Simulation summary

L12 Fe3Ga, +2% biaxial strain in the (001) plane, other dimensions held by r2SCAN → lowest optical phonon at the zone centre (negative if imaginary) 187.2 cm⁻¹
Al5 As5 Bi2 In2 (R3m) by PBEsol → elastic constant C44 24.26 GPa, Poisson's ratio (Hill average) 0.290, longitudinal speed of sound in a polycrystal 4.267 km/s, transverse speed of sound in a polycrystal 2.321 km/s, elastic Debye temperature 257.7 K
Ga4 Mg1 O7 (C2/c) by WC (remark: doubtful: it includes the strain energy of another functional's geometry) → formation energy -2.11 eV/atom
ordered InP0.25Sb0.75 (P3m1), on the lattice of In4AsSb3 by r2SCAN → lowest optical phonon at the zone centre (negative if imaginary) 30.43 cm⁻¹
Pt1 Ru3 Sc2 (R-3m) by PBEsol → lowest optical phonon at the zone centre (negative if imaginary) 74.41 cm⁻¹
InSiTe3 (P-31m), +0.8% biaxial strain in the (0001) plane by rVV10 → lowest optical phonon at the zone centre (negative if imaginary) 25.44 cm⁻¹
Si3C (Pmn21), -1.5% biaxial strain in the (100) plane by PBEsol → lattice constant a 3.391 Å, lattice constant b 5.682 Å, lattice constant c 5.954 Å, density 2.787 g/cm³, mean distance to the nearest neighbour 1.908 Å, shortest distance from Si to its first shell of neighbours 1.886 Å
La2OS2 (P4/nmm) by optB88-vdW → volume 24.1 Å³/atom
In2 N1 (R-3m), on the lattice of Sc2N by r2SCAN+D3(BJ) → density of states within about 0.2 eV of the Fermi level 0.254 states/eV per atom
As1 Hg1 Sb1 Sn1 (R3m) by PBEsol → bulk modulus 45 GPa
Pb2 Se3 Sn1 (Immm) by MN15 → calculated smallest direct gap 1.422 eV; vs experiment: Pb2 Se3 Sn1 (alloy, Fm-3m): band gap = 0.1 eV (film, doped, 2 K, infrared Landau-level magneto-spectroscopy)
W2InSi3 (P4mm) by mBEEF → density of states within about 0.2 eV of the Fermi level 0.373 states/eV per atom